Simulation summary

At the r2SCAN+rVV10 level, wurtzite-derived Mg2SbN3 shows a ΔH_f of -0.58 eV/atom. At the r2SCAN+D4 level, ScI3 in P6_3/mmc shows a ρ of 3.82 g/cm^3 and an energy above the convex hull of competing phases of 132 meV/atom. When ScI3 (R-3) is measured, the density is 4.7 g/cm³. According to GGA-PBEsol, Pd3Si in I4/mcm has a cell volume per atom of 14.0 Å³/atom. According to AMSET (r2SCAN's bands fitted to HSE06's, with spin-orbit coupling), CuSiPS in Pca21 (temperature: 300, bands: hse06, carriers: holes, doping: 19) has a second-best-axis μ_p at 300 K computed with AMSET of 154 cm²/Vs, a relative contribution of polar optical phonons to hole scattering in the pure crystal at 300 K of 88 %, a polar optical phonon scattering rate of holes in the pure crystal at 300 K of 9.0 per ps and a p-type Seebeck coefficient S (10¹⁹ cm⁻³, 300 K, AMSET) of 311 μV/K. According to r²SCAN, Na2Sr2U3O12 in R-3m has a ρ of 7.28 g/cm^3, an energy above the convex hull of competing phases of 44 meV/atom and a crystal binding energy relative to isolated atoms of 6.13 eV/atom. At the r²SCAN level, Ti3HgN in Pm-3m shows a ρ of 8.26 g/cm^3, an energy above the convex hull of competing phases of -35 meV/atom, a crystal binding energy relative to isolated atoms of 4.83 eV/atom and a DOS(E_F) of 0.59 per eV per atom. At the r²SCAN level, Li2SiS3 in Imm2 shows a ρ of 1.99 g/cm^3, an energy above the convex hull of competing phases of 29 meV/atom and a crystal binding energy relative to isolated atoms of 3.96 eV/atom. When Li2SiS3 (equilibrium orthorhombic, Cmc21) is measured, the density is 1.97 g/cm³ (calculated from lattice parameters). At the HSE level, KCaIrH6 in F-43m shows a calculated E_gap of 4.59 eV. According to r²SCAN, CdAtIO6 in P212121 has an optical dielectric constant of 4.56. At the HSE level, Li5OBr3 in Immm shows a calculated smallest direct band-gap energy E_g,dir of 5.78 eV. According to r2SCAN+rVV10, Tl2Cr2O7 in P-1 has a cell volume per atom of 15.9 Å³/atom. Experiment gives Tl2Cr2O7 (P-1) a volume of 16.72 Å³/atom (diffraction). At the r2SCAN+rVV10 level, Rb2GeTe2Se in C2/m shows a total magnetic moment per atom of 0.00 μB per atom. According to r²SCAN, Ag3(SeO4)Cl in P-43m has an ε_s of 11.9. According to r2SCAN+rVV10, Sr2Pt2I in P63/mmc has a cell volume per atom of 30.1 Å³/atom. According to r2SCAN, from the Fermi surface, BaNi2H6 in P6/mmm has a directionally averaged Drude plasma energy of 2.59 eV. According to r2SCAN+rVV10, AcTe3S in P4/nmm has a ΔH_f of -1.19 eV/atom.